| compound | space group | system | experimental value | functional | remark | result |
|---|---|---|---|---|---|---|
| Pd₃CdMgSi | R3m, No. 160 | - | - | DFT-PBEsol | doubtful: the cell and its end members may not have kept one structure | excess enthalpy over a mechanical mixture of R3̄m Mg₂Pd₃Si and R3̄m Cd₂Pd₃Si -13.10 meV per atom |
| HgPbS₂ | Amm2, No. 38 | - | - | vdW-DF-C09 | - | electronic density of states near the Fermi level (within about 0.2 eV) 0.395 states/eV per atom; avg. Fermi velocity v_F 3.521 10⁵ m/s; G_H 12.36 GPa; E_Hill 34.65 GPa; ν (Hill average) 0.402 |
| SrH₂PbO₂BrCl | Cm, No. 8 | under uniaxial strain of +3% in the [100] direction | - | DFT-PBEsol | - | E_strained − E_unstrained 1.602 meV per atom; tension-positive uniaxial stress 0.917 GPa |
| GaCdZr₆ | Pm3̄, No. 200 | - | - | DFT-PBEsol | - | lowest q = 0 optical phonon frequency ν_opt (minus sign if imaginary) 110.6 1/cm; electron-phonon coupling parameter 0.200; average distance an electron travels between collisions at 300 K 10.32 nm |
| ordered Mg₀.₅Zn₀.₅O | P4/nmm, No. 129 | - | - | DFT (r2SCAN) | - | average lattice thermal conductivity at 300 K 14.63 W/m·K; lattice contribution to the thermal conductivity normal to the c axis at 300 K 16.01 W/m·K; orientation-averaged phonon thermal conductivity at 300 K for isotopically pure material 14.90 W/m·K |
| Hf4Fe | I4/m | at 6 GPa | - | DFT (r2SCAN) | - | V/N 19 Å³/atom |
| scandium oxysulphide (Sc₂O₂S) | P3̄m1, No. 164 | (0001) biaxial strain, ε = +3% | unstrained Sc2O2S (P63/mmc): volume = 13.43 Å³/atom (diffraction) | DFT-PBEsol | - | V/N 14 Å³/atom |
| MgIrNi2C | P4/mmm | - | - | OFR2 | doubtful: it includes the strain energy of another functional's geometry | formation enthalpy -0.1 eV per atom |